{"formula": "BaNi12B6", "sg": "R-3m", "xc": "r2SCAN meta-GGA", "V/N [A^3/atom]": 10, "lab value": "volume 10.65 Å³/atom (diffraction)"}
{"formula": "monoclinic RhI3", "sg": "C2/m", "case": "no spin", "xc": "r2SCAN+rVV10", "V/N [A^3/atom]": 33}
{"formula": "monoclinic Li4Sr3Si2N6", "sg": "C2/m", "xc": "r2SCAN meta-GGA", "V/N [A^3/atom]": 13}
{"formula": "orthorhombic KBF2(OH)2", "sg": "P212121", "xc": "r2SCAN+rVV10", "V/N [A^3/atom]": 11}